Calculated properties

In experiments on InAgSe2 (I-42d), the electronic permittivity is 7.2 (298 K). chalcopyrite InAgSe₂ [I4̄2d] (lattice parameters and atomic positions from r2SCAN+rVV10) was studied in r²SCAN+rVV10 with independent particles and HSE06's gap, where its ε_inf equals 7.61.

Experiment gives Pt3Tm (Pm-3m) a = 4.042 Å (ordered Cu3Au type). Pt₃Tm [Pm3̄m] was studied in hybrid DFT (HSE06), where its unit-cell parameter a equals 4.049 Å.

Mo₂BC [Cmcm] was studied in optB86b-vdW, where its V/N equals 10.3 A^3/atom.

Experiment gives LaSi2 (I41/amd) a formation enthalpy of -44.4 kcal/mol (298 K). Within r²SCANh, alpha-ThSi2-type LaSi₂ is found to have an E_f of -0.72 eV atom⁻¹.

In experiments on Fe2Ca3Si3O12 (Ia-3d), a = 12.048 Å (298 K, X-ray powder diffraction). Fe₂Ca₃Si₃O₁₂ [Ia3̄d] was studied in AM05, where its unit-cell parameter a equals 12.072 Å.

As measured, Nd3Te4 (I-43d) has a = 9.43 Å (diffraction). Nd3Te4 [I-43d] was studied in vdW-DF3-opt2, where its unit-cell parameter a equals 9.461 Å.

Experimentally, Cr5B3 (I4/mcm) has a volume of 9.91 Å³/atom (diffraction). Within DFT-PBEsol, Cr₅B₃ [I4/mcm] is found to have a V/N of 8.9 A^3/atom.

In experiments on CaTe (Fm-3m), the optical gap is 4.1 eV. B1 CaTe was studied in LAK, where its calculated Eg equals 2.19 eV.

Measurements on CeN (Fm-3m) find a volume of 15.73 Å³/atom (diffraction). CeN [Fm-3m] was studied in DFT (r2SCAN), where its V/N equals 16.4 A^3/atom.

Measurements on LiCl (Fm-3m) find a refractive index of 1.662 (at 589 nm, 298 K). Within HSE06+D3, rock-salt LiCl [Fm3̄m] (remark: of the electrons alone, at long wavelengths) is found to have an index of refraction of 1.71 and a refractive index anisotropy (Δn) of 0.000.

Within RPA, Pt₃Nb [P2₁/m] (structure relaxed at the r²SCAN level) is found to have an E_f of -0.72 eV atom⁻¹.

In the lab, NbCsB2O6 (Pmn21) shows a = 7.527, b = 3.988, c = 9.717 Å (diffraction, on the paper's own axes). Within DFT-PBE, NbCsB₂O₆ [Pmn2₁] is found to have a unit-cell parameter a of 7.630 Å, a cell parameter along the b axis of 4.080 Å and a unit cell dimension c of 9.869 Å.

Within revPBE+D3, UB₄ [P4/mbm] is found to have a net spin moment of 0.00 μ_B/atom.

W₅B₂₁ [P6₃/m] was studied in DFT (r2SCAN), where its G (polycrystalline average) equals 257 GPa.

In experiments on InF3 (R-3c), the volume is 15.19 Å³/atom (diffraction). Within r²SCAN+D3, InF₃ [R3̄c] is found to have a V/N of 14.3 A^3/atom.

Gd5Si3 [P63/mcm] was studied in LAK, where its net spin moment equals 4.74 μ_B/atom.

Within DFT-PBE, InHfPd₂ [Fm3̄m] is found to have an E_f of -0.68 eV atom⁻¹.

Within vdW-DF-cx, chalcopyrite MnGeAs₂ is found to have a spin moment per Mn atom of 3.66 μ_B.

As measured, Tc (P63/mmc) has a shear modulus of 123 GPa (hcp, polycrystal, 298 K), a Young's modulus of 318 GPa (hcp, polycrystal, 298 K) and a Poisson's ratio of 0.309 (hcp, polycrystal, 298 K). hcp Tc [P63/mmc] was studied in r²SCAN+rVV10, where its G (polycrystalline average) equals 136 GPa, its isotropic modulus of elasticity E equals 358 GPa, its isotropic transverse contraction ratio equals 0.317, its elastic stiffness coefficient c11 equals 520 GPa, its elastic stiffness coefficient c12 equals 262 GPa and its elastic stiffness coefficient c13 equals 197 GPa.

Measurements on HoPO4 (I41/amd) find a = 6.901, c = 6.031 Å (zircon). Within vdW-DF2, xenotime HoPO₄ is found to have a unit-cell parameter a of 6.996 Å and a unit cell dimension c of 6.154 Å.

Experimentally, KCl (Fm-3m) has a formation enthalpy of -436.5 kJ/mol, or -2.262 eV/atom (298 K). rock-salt KCl [Fm-3m] was studied in B3LYP, where its E_f equals -2.18 eV atom⁻¹.

Experimentally, V2O3 (R-3c) has a = 4.942, c = 13.99 Å (diffraction). corundum-type V₂O₃ was studied in optB86b-vdW, where its unit-cell parameter a equals 4.848 Å and its unit cell dimension c equals 14.232 Å.

Within DFT-PBE, MnCu₆La₄S₁₀ [P1̄] is found to have an E_f of -1.20 eV atom⁻¹.

Within revPBE+D3, CuHo₂BaO₅ [Pnma] (remark: 4f moments left out) is found to have a spin moment per Cu atom of 0.55 μ_B.